First-principles data

| Crystal | Symmetry | Case | Theory | Remark | Result | experiment |
|---|---|---|---|---|---|---|
| ordered Sn0.25Si0.75 | P-4m2 | - | GFN1-xTB (tight binding) | - | shear modulus (Hill average) 32.87 GPa; Young's modulus (Hill average) 86.75 GPa; elastic constant C11 127.9 GPa; elastic constant C12 45.14 GPa; elastic constant C13 64.81 GPa; elastic constant C33 116.8 GPa | - |
| Ti6CrSb2 | Amm2 | - | MACE-MPA-0 (machine-learned potential) | doubtful: it relaxed to a cell whose proportions differ from the given one's by over 8% | shear modulus (Hill average) 46.94 GPa; Young's modulus (Hill average) 123.9 GPa; elastic constant C11 177.1 GPa; elastic constant C12 99.18 GPa; elastic constant C13 92.27 GPa; elastic constant C33 127.5 GPa | - |
| Ba3Sr3Zn2CdIn3 | Imm2 | - | PET-OMAD-S (machine-learned potential) | - | shear modulus (Hill average) 13.93 GPa; Young's modulus (Hill average) 35.52 GPa; Poisson's ratio (Hill average) 0.275; longitudinal speed of sound in a polycrystal 2.914 km/s; transverse speed of sound in a polycrystal 1.623 km/s; elastic Debye temperature 167.7 K | - |
| Ti4Ni | I4/m | - | SevenNet-0 (machine-learned potential) | - | shear modulus (Hill average) 22.69 GPa; Young's modulus (Hill average) 64.15 GPa; elastic constant C11 148.3 GPa; elastic constant C12 114.7 GPa; elastic constant C13 112.3 GPa; elastic constant C33 137.8 GPa | - |
| RbNiO6I | P312 | on the lattice of KNiO6I | r2SCAN | - | shear modulus (Hill average) 38.83 GPa; Young's modulus (Hill average) 101.0 GPa; elastic constant C11 198.6 GPa; elastic constant C12 84.66 GPa; elastic constant C13 45.85 GPa | - |
| B2NP | Pmn21 | - | SOGGA11 | - | shear modulus (Hill average) 204.5 GPa; Young's modulus (Hill average) 476.3 GPa; Poisson's ratio (Hill average) 0.165; Vickers hardness (empirical estimate) 30.88 GPa; longitudinal speed of sound in a polycrystal 12.49 km/s; transverse speed of sound in a polycrystal 7.914 km/s | - |
| CuFeBi | P4/nmm | - | PET-OMat-S (machine-learned potential) | - | shear modulus (Hill average) 26.72 GPa; Young's modulus (Hill average) 71.08 GPa; elastic constant C11 112.8 GPa; elastic constant C12 82.00 GPa; elastic constant C13 53.67 GPa; elastic constant C33 68.11 GPa | - |
| SnTeSe4 | C2/m | - | PET-MAD-S 1.6+D3(BJ) (machine-learned potential) | - | shear modulus (Hill average) 18.91 GPa; Young's modulus (Hill average) 47.08 GPa; Poisson's ratio (Hill average) 0.245 | - |
| CAsF5N2OTe2 | P21/c | - | SevenNet-0+D3(BJ) (machine-learned potential) | doubtful: it relaxed to a cell whose proportions differ from the given one's by over 8% | shear modulus (Hill average) 8.76 GPa; Young's modulus (Hill average) 21.82 GPa; Poisson's ratio (Hill average) 0.245 | - |
| Ge2SeTe | P4/mmm | - | PBEsol | - | shear modulus (Hill average) 38.62 GPa; Young's modulus (Hill average) 92.72 GPa; elastic constant C11 105.7 GPa; elastic constant C12 50.60 GPa; elastic constant C13 -1.95 GPa; elastic constant C33 159.6 GPa | - |
| Ir3Au2 | R-3m | - | PET-OMat-S (machine-learned potential) | - | shear modulus (Hill average) 75.24 GPa; Young's modulus (Hill average) 203.6 GPa; elastic constant C11 374.3 GPa; elastic constant C12 175.8 GPa; elastic constant C13 170.9 GPa; elastic constant C33 305.7 GPa | - |
| K2TeO2F4 | I4/m | on the lattice of Rb2TeO2F4 | PBEsol | - | shear modulus (Hill average) 7.11 GPa; Young's modulus (Hill average) 17.16 GPa; elastic constant C44 7.84 GPa; transverse speed of sound in a polycrystal 1.502 km/s; elastic Debye temperature 187.2 K | - |
| ordered Cd0.5Hg0.5Se0.75Te0.25 | P3m1 | - | PET-MAD-S 1.6 (machine-learned potential) | - | shear modulus (Hill average) 12.38 GPa; Young's modulus (Hill average) 33.97 GPa; elastic constant C11 62.61 GPa; elastic constant C12 37.33 GPa; elastic constant C13 30.24 GPa; elastic constant C33 76.19 GPa | - |
| LuI3O9 | P21/c | - | r2SCAN | - | shear modulus (Hill average) 25.55 GPa; Young's modulus (Hill average) 58.37 GPa; Poisson's ratio (Hill average) 0.142; longitudinal speed of sound in a polycrystal 3.229 km/s; transverse speed of sound in a polycrystal 2.085 km/s | - |
| Cu6MgGe | Amm2 | - | PET-OMat-S (machine-learned potential) | - | shear modulus (Hill average) 31.82 GPa; Young's modulus (Hill average) 87.29 GPa; highest zone-centre vibration of the computed cell 311.6 cm⁻¹; energy relative to the P4/mmm order 2.519 meV/atom; Poisson's ratio (Hill average) 0.371; longitudinal speed of sound in a polycrystal 4.512 km/s | - |
| NbW5 | C2/m | - | PET-OMAD-S (machine-learned potential) | - | shear modulus (Hill average) 105.5 GPa; Young's modulus (Hill average) 279.8 GPa; Poisson's ratio (Hill average) 0.326; longitudinal speed of sound in a polycrystal 4.827 km/s; transverse speed of sound in a polycrystal 2.454 km/s; elastic Debye temperature 325.0 K | - |
| LiCu3 | Pm-3m | on the lattice of AuCu3 | SevenNet-l3i5 (machine-learned potential) | - | shear modulus (Hill average) 24.52 GPa; Young's modulus (Hill average) 63.87 GPa; elastic constant C11 73.15 GPa; elastic constant C12 44.09 GPa; elastic constant C44 34.83 GPa; Poisson's ratio (Hill average) 0.302 | - |
| NdSiO | C2/m | - | SevenNet-0 (machine-learned potential) | not the ground state | shear modulus (Hill average) 34.29 GPa; Young's modulus (Hill average) 89.10 GPa; highest zone-centre vibration of the computed cell 387.0 cm⁻¹; Poisson's ratio (Hill average) 0.299; longitudinal speed of sound in a polycrystal 4.676 km/s; transverse speed of sound in a polycrystal 2.503 km/s | - |
| Hf2NbTl | Cmcm | - | PET-OMat-S (machine-learned potential) | - | shear modulus (Hill average) 41.55 GPa; Young's modulus (Hill average) 110.8 GPa; Poisson's ratio (Hill average) 0.333; longitudinal speed of sound in a polycrystal 3.593 km/s; transverse speed of sound in a polycrystal 1.796 km/s; elastic Debye temperature 217.1 K | - |
| Cs2LiBiCl6 | Fm-3m | on the lattice of Cs2LiInCl6 | PET-OMAD-S (machine-learned potential) | - | shear modulus (Hill average) 15.84 GPa; Young's modulus (Hill average) 40.92 GPa; elastic constant C11 56.91 GPa; elastic constant C12 20.60 GPa; elastic constant C44 14.46 GPa; Poisson's ratio (Hill average) 0.291 | - |
| NbMo2Pt2Al6 | Cm | - | PET-OMat-S (machine-learned potential) | - | shear modulus (Hill average) 52.47 GPa; Young's modulus (Hill average) 141.0 GPa; Poisson's ratio (Hill average) 0.344; longitudinal speed of sound in a polycrystal 5.224 km/s; transverse speed of sound in a polycrystal 2.549 km/s; elastic Debye temperature 340.9 K | - |
| ErAsO4 | I41/a | - | MACE-MPA-0 (machine-learned potential) | - | shear modulus (Hill average) 63.04 GPa; Young's modulus (Hill average) 165.1 GPa; elastic constant C11 255.8 GPa; elastic constant C12 118.4 GPa; elastic constant C13 94.81 GPa; elastic constant C33 192.7 GPa | - |
| CrPdNi2 | F222 | - | MACE-MPA-0 (machine-learned potential) | - | shear modulus (Hill average) 87.35 GPa; Young's modulus (Hill average) 223.3 GPa; highest zone-centre vibration of the computed cell 254.4 cm⁻¹; Poisson's ratio (Hill average) 0.278; longitudinal speed of sound in a polycrystal 5.589 km/s; transverse speed of sound in a polycrystal 3.098 km/s | - |
| Y2CuO4 | I4/mmm | on the lattice of Ce2CuO4 | MACE-MPA-0 (machine-learned potential) | - | shear modulus (Hill average) 47.87 GPa; Young's modulus (Hill average) 126.8 GPa; elastic constant C11 226.2 GPa; elastic constant C12 119.0 GPa; elastic constant C13 46.53 GPa; elastic constant C33 219.5 GPa | - |
| Zn3Hg3Se5Te | P3m1 | - | MACE-MPA-0 (machine-learned potential) | - | shear modulus (Hill average) 15.71 GPa; Young's modulus (Hill average) 42.12 GPa; elastic constant C11 66.44 GPa; elastic constant C12 31.25 GPa; elastic constant C13 29.03 GPa; elastic constant C33 86.77 GPa | - |
| NbPt6Zn | P4/mmm | - | SevenNet-0 (machine-learned potential) | - | shear modulus (Hill average) 48.46 GPa; Young's modulus (Hill average) 135.5 GPa; elastic constant C11 267.0 GPa; elastic constant C12 197.2 GPa; elastic constant C13 195.6 GPa; elastic constant C33 271.3 GPa | - |
| ordered Hg0.5Zn0.5S0.75Se0.25 | R3m | - | PET-MAD-S 1.6+D3(BJ) (machine-learned potential) | - | shear modulus (Hill average) 19.40 GPa; Young's modulus (Hill average) 52.75 GPa; elastic constant C11 89.02 GPa; elastic constant C12 46.68 GPa; elastic constant C13 45.13 GPa; elastic constant C33 114.4 GPa | - |
| HfSn2NbS8 | C2/m | - | PET-OMAD-S (machine-learned potential) | - | shear modulus (Hill average) 24.38 GPa; Young's modulus (Hill average) 59.78 GPa; Poisson's ratio (Hill average) 0.226; longitudinal speed of sound in a polycrystal 3.832 km/s; transverse speed of sound in a polycrystal 2.279 km/s; elastic Debye temperature 265.9 K | - |
| TaNi6Ge | P4/mmm | - | PET-OMat-S (machine-learned potential) | - | shear modulus (Hill average) 83.37 GPa; Young's modulus (Hill average) 218.9 GPa; elastic constant C11 283.2 GPa; elastic constant C12 156.6 GPa; elastic constant C13 151.7 GPa; elastic constant C33 269.6 GPa | - |
| ilmenite-type calcium metastannate | - | - | PBEsol | - | shear modulus (Hill average) 57.67 GPa; Young's modulus (Hill average) 151.0 GPa; elastic constant C11 241.0 GPa; elastic constant C12 123.1 GPa; elastic constant C13 78.93 GPa | CaSnO3 (Pnma): shear modulus = 89.3 GPa (powder, ultrasonic interferometry) |
| Pd2Pb | P63/mmc | - | PET-MAD-S 1.6 (machine-learned potential) | - | shear modulus (Hill average) 18.69 GPa; Young's modulus (Hill average) 53.11 GPa; elastic constant C11 153.3 GPa; elastic constant C12 127.4 GPa; elastic constant C13 70.13 GPa; elastic constant C33 172.6 GPa | - |
| ordered Sn0.125Ge0.875 | P-4m2 | - | r2SCAN | - | shear modulus (Hill average) 46.89 GPa; Young's modulus (Hill average) 113.6 GPa; elastic constant C11 133.5 GPa; elastic constant C12 20.97 GPa; elastic constant C13 42.12 GPa; elastic constant C33 112.9 GPa | - |